First-principles data

When the (010) surface of YAlS3 (Ama2) is calculated with r2SCAN+rVV10, the γ_surf is 0.09 J/m².
When Ta2Se (P4/nmm) is calculated with r2SCAN+rVV10, the rigidity modulus is 48 GPa and the Young's modulus of elasticity is 123 GPa.
We ran DFT (r2SCAN) on Au4Mg5Ge (C2/m) and found that its theoretical density is 9.21 g/cc, its decomposition energy ΔEd (compound minus competing phases) is 50 meV per atom, its E_coh per atom is 3.10 eV atom⁻¹ and its N(EF) is 0.27 per eV per atom.
We ran DFT (r2SCAN) on Pt7VCa2P3 (I-4m2) and found that its rigidity modulus is 57 GPa and its Young's modulus of elasticity is 154 GPa.
We ran hybrid DFT (HSE06) on GaInAg2Te4 (I-4) and found that its calculated energy gap is 1.10 eV. Experimentally, AgGa0.5In0.5Te2 (alloy, I-42d) has a band gap of 1.16 eV (film, 295 K, optical absorption edge).
When Sn6GeO8 (P6_3mc) is calculated with hybrid DFT (HSE06), the calculated Eg (direct) is 2.64 eV and the calculated E_gap with SO coupling is 2.60 eV.
When Pd7Ti3 (C2/m) is calculated with DFT (r2SCAN) (remark: the magnetic order is undecided), the magnetic moment is 0.00 μB/atom.
When Ga16Sr8S31 (P1) is calculated with an estimate of Ce³⁺'s light (PBEsol ΔSCF and a learned potential's force constants, scaled to measurement), the estimated Eem (Ce³⁺, 5d→4f) is 2.76 eV.
We ran r2SCAN+rVV10 on NiCe (Cmcm) and found that its theoretical density is 8.28 g/cc, its E_coh per atom is 4.86 eV atom⁻¹ and its N(EF) is 1.746 per eV per atom.
When a neutral bismuth-site vacancy (V_Bi) in Bi2SbTe (R-3m) (bismuth chemical potential at its upper limit) is calculated with r2SCAN+rVV10, the defect formation energy is -0.15 eV.
We ran DFT (r2SCAN) on Sn2RuCa (Cmcm) and found that its theoretical density is 7.03 g/cc, its decomposition energy ΔEd (compound minus competing phases) is 14 meV per atom, its E_coh per atom is 4.16 eV atom⁻¹ and its N(EF) is 0.51 per eV per atom.
When Al2GaFe5 (I4/mmm) is calculated with DFT (r2SCAN), the average energy of a set of vacancies is 1.44 eV.
When La8Ge5Bi (I-4) is calculated with DFT-PBEsol, the formation enthalpy is -0.84 eV atom⁻¹.
We ran r2SCANh on Y27AsN26 (Fm-3m) and found that its atomic volume is 15.0 A^3/atom.
When Ir5CrMg2B2 (P4/mbm) is calculated with DFT (r2SCAN), the theoretical density is 13.92 g/cc, the decomposition energy ΔEd (compound minus competing phases) is -12 meV per atom, the E_coh per atom is 5.95 eV atom⁻¹ and the N(EF) is 0.20 per eV per atom.
When Au2Ag3Mg (R32) is calculated with DFT (r2SCAN), the magnetic moment is 0.00 μB/atom.
We ran r2SCAN+rVV10 on the (100) surface of Cu2ZnSnTe2Se2 (C2) and found that its γ_surf is 0.45 J/m².
We ran the study of doping limits (r2SCAN, against HSE06's band edges) on BaCdO2 (Pnma) and found that its VBM-referenced Fermi energy at the hole-doping limit is 0.41 eV.
When Mn on Ge's site in Ge4SeS3 (P-1) is calculated with r2SCAN+rVV10, against HSE06's band edges, the acceptor level above the VBM is 1.36 eV and the deepest defect transition level, from the nearer of the VBM and CBM is 0.27 eV.
We ran DFT (r2SCAN) on the (010) surface of Cr2AlB2 (Cmmm) and found that its γ_surf is 2.37 J/m².
When Ag2Al2Se3S (C2) is calculated with DFT (r2SCAN), the ionisation energy of a hydrogen-like donor is 39.4 meV, the donor Bohr radius is 22.0 Å and the static permittivity εs in the screened Coulomb potential of a point charge is 8.3.
When AlGa3N4 (Cm) is calculated with HSE06 with spin-orbit coupling where it matters, over all directions, the electron band mass is 0.24 m0.
When Zn4CdTe4Se (Imm2) is calculated with r2SCAN+rVV10, the magnetic moment is 0.00 μB/atom.
When Li3LaAs2 (P-3m1) is calculated with hybrid DFT (HSE06), the calculated Eg (direct) is 1.39 eV and the calculated E_gap with SO coupling is 0.79 eV.
When the (110) surface of CePt3B (P4mm) is calculated with DFT (r2SCAN), the WF is 3.74 eV.
When Cs2SiF6 (Fm-3m) is calculated with r2SCAN+rVV10, the theoretical density is 4.02 g/cc, the decomposition energy ΔEd (compound minus competing phases) is -84 meV per atom and the E_coh per atom is 4.77 eV atom⁻¹.
When BaZnSe2O6 (P2_1/c) is calculated with DFT (r2SCAN), the formation enthalpy is -1.63 eV atom⁻¹.
When Pd3CaSi2 (Imma) is calculated with DFT (r2SCAN), the formation enthalpy is -0.82 eV atom⁻¹.
We ran hybrid DFT (HSE06) on LiCuIn2Te4 (I-4) and found that its calculated Eg (direct) is 1.58 eV, its calculated E_gap with SO coupling is 1.32 eV, its theoretical density is 5.31 g/cc and its decomposition energy ΔEd (compound minus competing phases) is 5 meV per atom.
We ran DFT (r2SCAN) on the (100) surface of GaCsTe2 (C2/c) (remark: on (100), C next to Ga, H to Te) and found that its activation barrier Ea for dissociative adsorption of CH4(g) calculated with the r2SCAN functional is 2.688 eV, its dissociation barrier of adsorbed CH4 (r2SCAN) is 2.79 eV, its DFT-r2SCAN transition-state energy for bond cleavage in CH4 is 2.69 eV and its adsorption energy ΔE_ads of CH4 dissociated into neighboring fragments, calculated with r2SCAN is 1.84 eV.
We ran hybrid DFT (HSE06) on HfK2Se3 (C2/m) and found that its calculated energy gap is 2.83 eV.
When the (-111) surface of Ga3In28ScO48 (P-1) is calculated with DFT (r2SCAN), the γ_surf is 1.00 J/m².